Simulation summary

| crystal | symmetry | system | theory | remark | result | experiment |
|---|---|---|---|---|---|---|
| Ta2WC3 | C2/m | +1% biaxial strain in the (001) plane, other dimensions held | DFT (PBEsol) | - | mean nearest-neighbour (NN) spacing 2.208 Å; shortest C nearest-neighbour distance 2.201 Å; maximum first-shell bond length around carbon 2.245 Å | - |
| ordered Sb2S1.5Se0.5Te | - | nanosheet, +2% uniaxial strain along a shortest lattice vector | PW91 | doubtful | ionisation energy 5.3 eV | - |
| ScGa3O6 | Cm | +3% biaxial strain in the (001) plane | GFN1-xTB (tight binding) | - | volume per atom 11 Å^3/atom | - |
| Ag3Cu3Sn2 | Pmm2 | - | DFT (LDA) | doubtful: it includes the strain energy of another functional's geometry | heat of formation 0.1 eV/atom | - |
| RbNi4In6 | P-6m2 | - | SevenNet-l3i5 (machine-learned potential) | - | heat of formation 0.0 eV/atom | - |
| wurtzite gallium(III) arsenide | P6_3mc | +3% biaxial strain in the (0001) plane | GFN1-xTB (tight binding) | - | volume per atom 25 Å^3/atom | unstrained GaAs (F-43m): volume = 22.59 Å³/atom (diffraction) |
| ScBAs2 | Cm | - | r2SCAN+D3(BJ)+SOC | doubtful: it includes the strain energy of another functional's geometry | heat of formation -0.5 eV/atom | - |
| Fe5Mo3 | Im-3m | +3.6% biaxial strain in the (111) plane | EAM (force field) | - | ΔE vs. the undeformed cell 38.58 meV per atom; average in-plane stress (tensile positive) 12.60 GPa | - |
| ordered PtGe0.5Si0.5 | Pmn2_1 | - | DFT (PBEsol) | - | volume per atom 16 Å^3/atom | - |
| WMoS2Se2 | P-6m2 | +0.75% uniaxial strain along [1-100] | PBE+D3(BJ) | - | m_h* (harmonic average over directions) 0.740 m₀; ΔE vs. the undeformed cell 0.664 meV per atom; uniaxial stress (tension positive) 1.520 GPa | - |
| Pt3Pd | Cmmm | -0.5% uniaxial strain along [100] | DFT (PBEsol) | - | a 5.510 Å; b 7.833 Å; c lattice constant 2.757 Å; mass per unit volume 19.30 g cm⁻³; mean nearest-neighbour (NN) spacing 2.755 Å; shortest Pd nearest-neighbour distance 2.755 Å | - |
| 4H-carborundum | - | - | PET-MAD-S 1.6 (machine-learned potential) | - | energy difference ΔE with respect to the R3m phase 2.70 meV per atom | - |
| α-lanthanum metaborate | - | +1.2% biaxial strain in the (001) plane | DFT (PBEsol) | - | volume per atom 11 Å^3/atom | unstrained LaB3O6 (C2/c): volume = 10.60 Å³/atom (diffraction) |
| TiSbSe2Te2 | Pm | - | MACE-MPA-0 (machine-learned potential) | - | volume per atom 31 Å^3/atom | - |
| ReO3 (rhenium(VI) oxide) | P6_322 | +3% biaxial strain in the (0001) plane | DFT (PBEsol) | doubtful | ΔE vs. the undeformed cell 19.11 meV per atom | - |
| YGa4AlN6 | Cm | - | DFT (r2SCAN) | - | volume per atom 12 Å^3/atom | - |
| ordered Ba0.5Sr0.5Mn2O4 | Immm | - | DFT (r2SCAN) | - | magnetic moment per atom 0.0 Bohr magnetons per atom | - |
| LaTaO4 (lanthanum orthotantalate) | P2/c | -0.5% uniaxial strain along [001] | PET-OMat-S (machine-learned potential) | - | lowest optical-branch frequency at the BZ center (negative for an imaginary mode) 96.30 1/cm | - |
| Y3Sc2InN6 | Cm | -1.5% biaxial strain in the (010) plane | PET-OMat-S (machine-learned potential) | - | volume per atom 13 Å^3/atom | - |
| rutile (titania) | - | -2% uniaxial strain along [001] | Buckingham (force field) | - | ΔE vs. the undeformed cell 4.730 meV per atom; uniaxial stress (tension positive) -7.506 GPa | - |
| In2Ga2AlP5 | R3m | - | HSEsol | - | theoretical E_gap 1.6 eV | - |
| HfGe3Si2N8 | Pm | - | DFT (PBE) | - | volume per atom 13 Å^3/atom | - |
| GaSc5N6 | P-6m2 | +3% uniaxial strain along [0001] | DFT (r2SCAN) | - | mean strain normal to the load axis -0.723 % | - |
| hcp copper | - | +1.2% biaxial strain in the (11-20) plane | DFT (PBE) | - | lowest optical-branch frequency at the BZ center (negative for an imaginary mode) 102.8 1/cm | - |
| MgBi2TiO6 | R-3 | +1% biaxial strain in the (0001) plane | SevenNet-0 (machine-learned potential) | - | ΔE vs. the undeformed cell 1.868 meV per atom; average in-plane stress (tensile positive) 2.289 GPa | - |
| Cu2FeGeS4 | I-42m | +1.6% uniaxial strain along [001] | DFT (PBE) | not the ground state | density of states within about 0.2 eV of the Fermi energy 0.246 states/eV per atom; spin polarisation near the Fermi level -54.06 %; maximum spin magnetic moment on a single atom 2.995 μ_B; ΔE vs. the undeformed cell 0.892 meV per atom; uniaxial stress (tension positive) 0.941 GPa | Cu2FeGeS4 (I-42m): ordered moment = 3.5 μB (for Fe, give or take 0.3, at 4.2 K, by neutron diffraction, on a powder) |
| YAlN2 | C2/m | - | DFT (r2SCAN) | - | mass per unit volume 4.815 g cm⁻³; mean nearest-neighbour (NN) spacing 2.029 Å; a 16.84 Å; b 3.219 Å; c lattice constant 5.668 Å; angle between the a and c axes of the conventional cell 104.2 degrees | - |
| ordered Hg0.5Zn0.5S | P6_3mc | +0.8% uniaxial strain along [11-20] | WC | without LO-TO splitting | highest optical phonon frequency at Γ 339 1/cm | - |
| GaInN2 | R-3m | - | PET-OMat-S (machine-learned potential) | - | heat of formation 0.2 eV/atom | - |
| NiCu | C2/m | -2.4% uniaxial strain along [010] | DFT (LDA) | doubtful | density of states within about 0.2 eV of the Fermi energy 1.025 states/eV per atom | - |
| CsLaSn2O6 | I-42m | - | RPBE | - | theoretical min. direct gap 1.209 eV | - |
| TaWCN | R3m | - | r2SCAN+rVV10 | - | theoretical E_gap 0.0 eV | - |